DFT (PBEsol) run on ilmenite-type MnGeO3 (R-3) finished: maximum local spin moment = 3.953 μB [lab value: ordered moment 4.6 μB (for Mn, at 4.2 K, by neutron diffraction, on a powder)]